{"formula": "Al2VTe4", "sg": "Cmmm", "xc": "r²SCAN+rVV10", "theoretical smallest direct gap [eV]": 0.71}
{"formula": "GaSb2SeS3Cl", "sg": "P21/m", "xc": "G0W0@r²SCAN (with r²SCAN's spin-orbit coupling added)", "minimum vertical band gap from one-shot GW with spin-orbit coupling [eV]": 2.60, "theoretical E_g,dir − E_g (G0W0+SOC) [eV]": 0.18}
{"formula": "CdZnSi2As4", "sg": "I-42m", "xc": "HSEsol", "theoretical electronic band gap [eV]": 0.60}
{"formula": "Ti5Ru4", "sg": "P-3m1", "xc": "r2SCAN", "bulk modulus K [GPa]": 208}
{"formula": "Ga2SeS", "sg": "P63mc", "xc": "HSEsol", "theoretical electronic band gap [eV]": 2.30}
{"formula": "Ba24Ir(BO3)8P7", "sg": "P-3m1", "xc": "r2SCAN", "ε_elec from r2SCAN": 5.01}
{"formula": "ZnBe2N2", "sg": "P-3m1", "xc": "HSE06 with spin-orbit coupling where it matters, over all directions", "electron band mass [m0]": 0.68}
{"formula": "Ru2In3", "sg": "I4/mmm", "xc": "RPBE", "remark": "on (001)", "RPBE potential of zero charge U_PZC [V]": -1.68, "areal double-layer capacitance C_dl from DFT-RPBE [μF/cm²]": 18.1}
{"formula": "La6NiCu2Ge3", "sg": "P21/m", "case": "(001) surface", "xc": "r2SCAN", "remark": "on (001), next to La and Ni", "ΔE‡_diss(N2*, r²SCAN) [eV]": 1.49, "DFT-r2SCAN transition-state energy for bond cleavage in N2 [eV]": -1.570, "N2 dissociated-state energy with the fragments next to each other (r2SCAN meta-GGA) [eV]": -2.82}
{"formula": "Li2Mg2Hg3Al2S9", "sg": "P1", "case": "(1-22) surface", "xc": "r²SCAN+rVV10", "E_surf [J/m^2]": 0.64}
{"formula": "NaSbTe2", "sg": "P-3m1", "xc": "r²SCAN+rVV10", "magnetic moment [μB per atom]": 0.00}
{"formula": "KMnSe2", "sg": "I-4m2", "xc": "r2SCAN", "atomic volume [Å^3/atom]": 26.7}
{"formula": "Sr6Pb12(OH)4S15Br2", "sg": "Cm", "xc": "vdW-DF3-opt2", "density [g/cc]": 5.94, "energy relative to competing phases [meV/atom]": 25}
{"formula": "Ca5N3", "sg": "C2/m", "case": "(100) surface", "xc": "r2SCAN", "ΔE_ads of undissociated CH4 at the r²SCAN level [eV]": -0.07}
{"formula": "Ta7Sb2O", "sg": "I4/mmm", "xc": "r2SCAN", "heat of formation [eV/atom]": -0.36}
{"formula": "LiAlSnTa2WO12", "sg": "P-421m", "xc": "r2SCAN", "atomic volume [Å^3/atom]": 11.1}
{"formula": "Sc2Si2S7", "sg": "P2_1/c", "xc": "r2SCAN", "heat of formation [eV/atom]": -1.28}
{"formula": "ThCo3Si2", "sg": "P6/mmm", "xc": "r2SCAN", "remark": "the magnetic order is undecided", "maximum magnetic moment on an individual atom [μ_B]": 0.39, "volume magnetization μ_0M [T]": 0.00, "absolute DOS spin polarization at E_F [%]": 0.00, "energy by which FM order is favored over the best competing order [meV per magnetic atom]": -2}
{"formula": "Hg2Zn5Al2Se6S4", "sg": "P-4m2", "xc": "HSE06", "theoretical smallest direct gap [eV]": 1.61, "theoretical SOC-corrected band gap [eV]": 1.51}
{"formula": "TlAsO2", "sg": "P2_1/c", "xc": "r²SCAN+rVV10", "density [g/cc]": 7.23, "cohesive energy [eV/atom]": 3.95}
{"formula": "CaBi2O5", "sg": "Pbca", "case": "(021) surface", "xc": "r2SCAN", "remark": "may be polar", "E_surf [J/m^2]": 0.85}
{"formula": "CuSc15O16(SeO3)8", "sg": "P1", "xc": "r2SCAN", "density [g/cc]": 3.92, "cohesive energy [eV/atom]": 5.70}
{"formula": "ZnBeSe2", "sg": "Pmc2_1", "xc": "HSE06", "theoretical smallest direct gap [eV]": 3.52, "theoretical SOC-corrected band gap [eV]": 3.42}
{"formula": "wurtzite GaP", "sg": "P6_3mc", "xc": "HSE06", "theoretical electronic band gap [eV]": 2.17, "expt.": "GaP (P63mc): band gap 2.19 eV (nanostructure, film, 10 K, photoluminescence excitation)"}
{"formula": "RbNaY2O4", "sg": "P6_3mc", "xc": "r2SCAN", "theoretical electronic band gap [eV]": 4.52}
{"formula": "Ni7GaO12", "sg": "R3", "xc": "r2SCAN", "heat of formation [eV/atom]": -1.18}
{"formula": "Ti2W3N6", "sg": "P6_3/mcm", "xc": "r2SCAN", "maximum magnetic moment on an individual atom [μ_B]": 0.53, "volume magnetization μ_0M [T]": 0.00, "absolute DOS spin polarization at E_F [%]": 0.00, "energy by which FM order is favored over the best competing order [meV per magnetic atom]": -10}
{"formula": "SnGeSeS", "sg": "Pmc2_1", "xc": "HSE06", "theoretical electronic band gap [eV]": 0.77}
{"formula": "BiVMoO7", "sg": "P-1", "xc": "r²SCAN+rVV10", "magnetic moment [μB per atom]": 0.00}
{"formula": "delta-Ni2Al3", "sg": "P-3m1", "case": "(02-21) surface, no spin", "xc": "r2SCAN", "E_surf [J/m^2]": 2.00}
{"formula": "B25C6N25", "sg": "Cm", "xc": "HSE06", "heat of formation [eV/atom]": -1.15}
{"formula": "Mg13TeS12", "sg": "C2/m", "xc": "r2SCAN", "atomic volume [Å^3/atom]": 18.3}